Task: estimate the DFT (r2SCAN) result for La$_3$HgN (space group Pm$\bar{3}$m) (at 1 GPa).
Answer: volume per atom 26.2 Å³ per atom

In the lab, unstrained Cu2ZnSnSe4 (I-42m) shows a volume of 22.93 Å³/atom (diffraction).
Q: What does SevenNet-0 (machine-learned potential) give for stannite Cu$_2$ZnSnSe$_4$ ((001)-plane biaxial strain: +1.6%)?
A: The volume per atom is 24.1 Å³ per atom.

Q: What does PET-MAD-S 1.6+D3(BJ) (machine-learned potential) give for Cs2Au2I3Cl3 (space group Fmm2)?
A: The volume per atom is 35.1 Å³ per atom.

Task: estimate the DFT (LDA) result for ordered Ba$_{0.75}$Sr$_{0.25}$Te (space group Pm$\bar{3}$m) (-1% uniaxial strain parallel to [110]).
Answer: volume per atom 39.2 Å³ per atom

Task: estimate the DFT-PBE result for Al$_3$B$_5$N$_4$As$_4$ (space group Cm).
Answer: volume per atom 14.3 Å³ per atom

Q: What does DFT-PBEsol give for WMoSiN (space group Pmm2) (+2% uniaxial strain parallel to [010])?
A: The volume per atom is 12.7 Å³ per atom.

Task: estimate the DFT-PBEsol result for ordered In$_{0.25}$Al$_{0.75}$ (space group Cmmm).
Answer: volume per atom 18.7 Å³ per atom

In experiments on CuAl (C2/m), the volume is 14.03 Å³/atom (diffraction).
Task: estimate the LAK result for CuAl (space group Pm-3m).
Answer: volume per atom 13.3 Å³ per atom

Task: estimate the RPBE result for ordered PbS$_{0.5}$Se$_{0.5}$ (space group R$\bar{3}$m).
Answer: volume per atom 29.9 Å³ per atom

When NiPtF6 (R-3) is measured, the volume is 12.00 Å³/atom (diffraction).
Q: What does DFT-PBE give for NiPtF$_6$ (space group R$\bar{3}$)?
A: The volume per atom is 12.7 Å³ per atom.

Task: estimate the r²SCAN+D3(BJ) result for KLaHf2O6 (space group Fm-3m) (at 12 GPa).
Answer: volume per atom 13.0 Å³ per atom

Task: estimate the DFT-PBEsol result for CuIn$_3$ (space group Pm$\bar{3}$m).
Answer: volume per atom 21.0 Å³ per atom

Q: What does PW91 give for Ga8P5As2Sb (space group R3m)?
A: The volume per atom is 23.0 Å³ per atom.

Task: estimate the EAM (force field) result for CoNiCu2 (space group Pmm2).
Answer: volume per atom 11.5 Å³ per atom

Q: What does DFT-PBEsol give for eldfellite (NaFeS$_2$O$_8$)?
A: The volume per atom is 12.5 Å³ per atom.

Task: estimate the MACE-MPA-0 (machine-learned potential) result for CaTiO2Se (space group P4/mmm).
Answer: volume per atom 16.0 Å³ per atom